Simulation summary

- SnCuO2, sheet, +2.4% uniaxial strain in its plane, at right angles to a shortest lattice vector, other dimensions held: GGA-PBE (remark: doubtful) average DOS within approximately ±0.2 eV of the Fermi level 0.340 states/eV per atom, strain energy per atom 3.761 meV per atom
- tetragonal PdSrO2 (P4/mmm, #123): GGA-PBEsol unit-cell parameter a 4.044 Å, c 3.390 Å, volumetric mass density 6.772 g/cm^3, average distance from each atom to its closest neighbor 2.176 Å, shortest O–neighbor distance in the first coordination shell 2.022 Å, longest O–neighbour distance in the first coordination sphere 2.022 Å
- TaVO5 (P2/m), at 2.5 GPa: vdW-DF-cx average volume per atom 12.2 Å³ per atom; vs lab value: TaVO5 (Pnma) at ambient pressure: volume 16.19 Å³/atom (diffraction)
- HfRuSi (P-62m): revTPSS average DOS within approximately ±0.2 eV of the Fermi level 0.429 states/eV per atom
- orthorhombic Ti2ZrPb3O9 (Pmm2, #25), +3% (100) biaxial strain: HSE calculated bandgap energy 3.28 eV
- HfSn3O8 (Pmm2), on the lattice of HfZr3O8: GGA-PBE average distance from each atom to its closest neighbor 2.053 Å, average Sn-site bond length (4 nearest neighbors) 2.061 Å
- tetragonal SnTiPb2O6 (P4/mmm, #123): MACE-MPA-0 (machine-learned potential) average volume per atom 13.2 Å³ per atom
- chalcopyrite CuGaS2 (I-42d): PET-OMAD-S (machine-learned potential) average volume per atom 18.3 Å³ per atom; vs lab value: volume 18.72 Å³/atom (diffraction)
- GST-124 (GeSb2Te4), 2D sheet: HSE (remark: doubtful) VBM depth below vacuum 4.84 eV
- hexagonal indium(II) telluride (InTe) (P63/mmc, #194), +1.5% axial strain in the [11-20] direction: LDA average volume per atom 34.5 Å³ per atom; vs lab value: unstrained InTe (Fm-3m): volume 29.22 Å³/atom (diffraction)
- monoclinic Ru2NbZrSi2 (Pm, #6), +2% [100] uniaxial strain, lateral dimensions fixed: GGA-PBE average distance from each atom to its closest neighbor 2.565 Å, shortest Nb–neighbor distance in the first coordination shell 2.669 Å, longest Nb–neighbour distance in the first coordination sphere 3.523 Å
- trigonal AlGaScN3 (P3m1, #156): GW (G0W0 from LDA) calculated lowest direct bandgap 3.745 eV
- orthorhombic Mo2W (Fmmm, #69), strained +3.6% in shear between [100] and [001]: GGA-PBE average DOS within approximately ±0.2 eV of the Fermi level 0.572 states/eV per atom, mean carrier speed at the Fermi energy 7.256 10⁵ m/s
- orthorhombic CoPtFe2 (Pmmm, #47): GGA-PBEsol average volume per atom 12.2 Å³ per atom
- tetragonal SbScO3 (P4mm, #99): LDA conduction-band effective mass 0.31 m₀
- rhombohedral Sn2CdMgO6 (R3, #146), +1.5% (10-10) biaxial strain: PBEsol+D3 conduction-band effective mass 0.21 m₀